Simulation summary

| Compound | Space group | Case | Method | Result | observed |
|---|---|---|---|---|---|
| MgPH | Ama2 | - | HSEsol | net magnetic moment 0.00 μB/atom | - |
| PbIn6Hf(BO3)8(01-12) | No. 148 | - | DFT-r2SCAN | surface energy 0.87 J/m2 | - |
| Li2GeO3 (lithium metagermanate) | No. 12 | - | r2SCANh | volume 8.3 Å³/atom | Li2GeO3 (Cmc21): volume = 10.66 Å³/atom (diffraction) |
| monoclinic NiP2 | C2/c | - | DFT-r2SCAN | formation energy -0.42 eV/atom | formation enthalpy = -40 kcal/mol (298 K) |
| Mn2Au2OS3 | P3m1 | (11-20) surface | DFT-r2SCAN | work function 5.23 eV | - |
| Mn3Nb8O16 | No. 2 | neutral O-site vacancy, O-rich | DFT-r2SCAN | formation energy 5.47 eV | - |
| tetragonal BaO2 | I4/mmm | - | DFT-r2SCAN | volume 16.6 Å³/atom | volume = 16.52 Å³/atom (diffraction) |
| TiGe2F8 | No. 12 | - | r2SCAN+U+rVV10 | net magnetic moment 0.00 μB/atom | - |
| Au2InGaAlSn | P-4m2 | - | DFT-r2SCAN | volume 21.3 Å³/atom | - |
| VPtB3 | No. 63 | - | DFT-PBEsol | volume 8.9 Å³/atom | - |
| Mg2SnSiAs4 | I-4 | - | r2SCAN+rVV10 | density 4.08 g/cm³; energy above competing phases 3 meV/atom; cohesive energy 3.42 eV/atom | - |
| CsAg2AsSeS3 | No. 1 | - | r2SCAN+rVV10 | net magnetic moment 0.00 μB/atom | - |